Experiment gives Ga (Cmce) a = 4.523, b = 7.661, c = 4.524 Å (diffraction, on the paper's own axes). We ran DFT-PBEsol on Ga (Cmce, #64) (under 10 GPa) (remark: doubtful) and found that its lattice constant b is 7.333 Å.
In experiments on NaNO2 (Imm2), a = 3.502, b = 5.379, c = 5.521 Å (30 K, diffraction, on the paper's own axes) and the density is 2.17 g/cm³ (293 K, from specific gravity). We ran DFT-r2SCAN on ferroelectric NaNO$_2$ and found that its lattice constant b is 5.384 Å, its lattice constant c is 5.496 Å, its density is 2.240 g/cm³, its mean distance to the nearest neighbour is 1.556 Å and its longest distance from Na to its first shell of neighbours is 2.548 Å.
We ran DFT-PBEsol on MgTe (Cmc2$_1$, #36) (remark: doubtful) and found that its lattice constant b is 7.900 Å.